DFT results

t-ZrO2 was studied in r2SCAN+D4, where its static k value equals 53.2. Experimentally, it has a static permittivity of 26 (tetragonal, ceramic, 298 K, at 100 kHz).
Within PBE, tetragonal Li2B4O7 (space group I4_1cd) is found to have a static k value of 5.7. Measurements on it find a static permittivity of 8.2 (single crystal, surface-wave substrate).
monoclinic Al2Mo3O12 was studied in r2SCAN+rVV10, where its static k value equals 6.8.
Within B3LYP, green phase BaGd2CuO5 is found to have a static k value of 22.3. In experiments on it, the static permittivity is 16 (ceramic, microwave frequency).
BaGa2Ge2O8 (space group P21/c) was studied in B3LYP, where its static k value equals 7.3. Experiment gives it a static permittivity of 7 (P21/a, ceramic, at ~13 GHz, 98% dense).
Within r2SCAN+rVV10, orthorhombic calcium gallium oxide (CaGa2O4) (space group Pna2_1) is found to have a static k value of 11.8. Measurements on CaGa2O4 (phase not stated) find a static permittivity of 10.6 (ceramic, microwave frequency, sintered at 1275 C).
Within PBEsol, cubic Sr(NO3)2 (space group Pa-3) is found to have a static k value of 6.3. When Sr(NO3)2 (Pa-3) is measured, the static permittivity is 5.33 (cubic, at 167 kHz).
tetragonal spinel LiZnNbO4 (space group P4322) was studied in r2SCANh, where its static k value equals 15.7. When it is measured, the static permittivity is 15.6 (powder, microwave dielectric measurement).
perovskite RbMnF3 (space group Pm-3m) was studied in PBE, where its static k value equals 10.4. Experimentally, it has a static permittivity of 7.1 (single crystal, infrared reflectivity at room temperature).
fluorite CdF2 (space group Fm-3m) was studied in r2SCAN0, where its static k value equals 7.6. When it is measured, the static permittivity is 8.33 (300 K, at 0.1-10 MHz).
Within HSEsol, normal spinel MgAl2O4 is found to have a static k value of 7.8. Experimentally, it has a static permittivity of 8 (spinel, ceramic).
Within revPBE+D3, cubic lithium barium fluoride (LiBaF3) (space group Pm-3m) is found to have a static k value of 17.3. Measurements on it find a static permittivity of 11.71 (cubic).
orthorhombic barium holmium zinc oxide (BaHo2ZnO5) (space group Pnma) was studied in HSE06+D3, where its static k value equals 17.4. Experimentally, BaHo2ZnO5 (Pnma) has a static permittivity of 17.2 (ceramic, at 9.8 GHz).
YAP (YAlO3) was studied in r2SCAN0, where its static k value equals 15.8. In the lab, YAlO3 (Pnma) shows a static permittivity of 16 (298 K).
cubic double perovskite Ba2MgWO6 was studied in LDA, where its static k value equals 20.7. Measurements on Ba2MgWO6 (Fm-3m) find a static permittivity of 19 (complex perovskite, at microwave frequency).
Within LDA, scheelite SrWO4 (space group I41/a) is found to have a static k value of 9.5. Experimentally, it has a static permittivity of 8.6 (powder, microwave permittivity measurement).
cadmium telluride (CdTe) was studied in revPBE, where its static k value equals 12.9. Experiment gives it a static permittivity of 10.36 (zincblende, 300 K).
orthorhombic barium zinc fluoride (BaZnF4) (space group Cmc2_1) was studied in r2SCAN, where its static k value equals 12.0.
orthorhombic GeSe was studied in r2SCANh, where its static k value equals 15.3.
Within PBE+D3, hexagonal yttrium indium oxide (YInO3) (space group P6_3cm) is found to have a static k value of 13.6. Measurements on it find a static permittivity of 10 (295 K, impedance spectroscopy).
Within HSEsol, cubic scandium fluoride (ScF3) (space group Pm-3m) is found to have a static k value of 6.8.
Within PBE+U, spinel CdCr2Se4 (space group Fd-3m) is found to have a static k value of 14.2. Experiment gives it a static permittivity of 14.9 (spinel, 80 K).
Within r2SCAN+D4, zinc-blende ZnS (space group F-43m) is found to have a static k value of 8.4. When it is measured, the static permittivity is 8.9 (300 K, oscillator fit to infrared reflectivity).
Within BLYP, orthorhombic Sr(N3)2 (space group Fddd) is found to have a static k value of 7.0. Experimentally, it has a static permittivity of 8.3.